First-principles data

tetragonal BaPbGe2O6 (space group #123) by PBEsol -> a 5.488 angstrom, cell parameter along the c axis 3.880 angstrom
trigonal Cd2ZnSeTe2 (space group #156) by PBEsol -> a 4.393 angstrom, cell parameter along the c axis 10.80 angstrom
nevskite (BiSe) (space group P-3m1) by PBE+D3(BJ) -> a 4.215 angstrom, cell parameter along the c axis 22.65 angstrom; vs experiment: a = 5.99 Å (298 K)
cubic Li3Zn (space group #225), Bi_Zn, 1 of 8 replaced by r2SCAN (remark: doubtful) -> a 6.406 angstrom, average distance from the impurity site to the 8 nearest atoms 2.825 angstrom, volumetric strain based on volume per atom 2.692 %
orthorhombic titanium monosilicide (space group #65), Ge_Si, doped with 6.25% germanium by PBEsol -> a 3.608 angstrom, lattice parameter b 4.163 angstrom, cell parameter along the c axis 3.788 angstrom, average distance from the impurity site to the 12 nearest atoms 2.756 angstrom, volumetric strain based on volume per atom 0.695 %
orthorhombic TaMoS4 (space group #59) by r2SCAN+D3(BJ) -> a 3.256 angstrom, lattice parameter b 12.18 angstrom, cell parameter along the c axis 5.645 angstrom
2H-tungsten diselenide, +0.5% biaxial strain in the (0001) plane by rev-vdW-DF2 -> a 3.297 angstrom, cell parameter along the c axis 13.11 angstrom; vs experiment: unstrained WSe2 (hexagonal, P63/mmc): a = 3.28, c = 12.98 Å
orthorhombic hafnium germanate (space group #65), with -0.8% equibiaxial strain parallel to (010) in the ordered crystal's frame by PBEsol -> a 6.447 angstrom, lattice parameter b 6.633 angstrom, cell parameter along the c axis 3.019 angstrom
ZnTiO3 (space group Pna21) by PBE -> a 5.347 angstrom, lattice parameter b 5.088 angstrom, cell parameter along the c axis 7.673 angstrom
monoclinic double perovskite barium neodymium niobate (space group #12) by PBEsol -> a 10.36 angstrom, lattice parameter b 5.985 angstrom, cell parameter along the c axis 6.052 angstrom, ∠(a, c) of the conventional cell 125.3 °; vs experiment: b = 6.045 Å (X-ray powder diffraction, on the paper's own axes)
trigonal ordered Sc0.25Al0.75N (space group #156) by PBEsol -> a 3.200 angstrom, cell parameter along the c axis 10.24 angstrom
Sn3GeO8 (space group Pmmm), Bi substituting for Sn (site 1 of 3), 1 in 6 by PBEsol -> a 3.181 angstrom, lattice parameter b 6.672 angstrom, cell parameter along the c axis 6.756 angstrom, average distance from the impurity site to the 6 nearest atoms 2.166 angstrom, volumetric strain based on volume per atom 3.467 %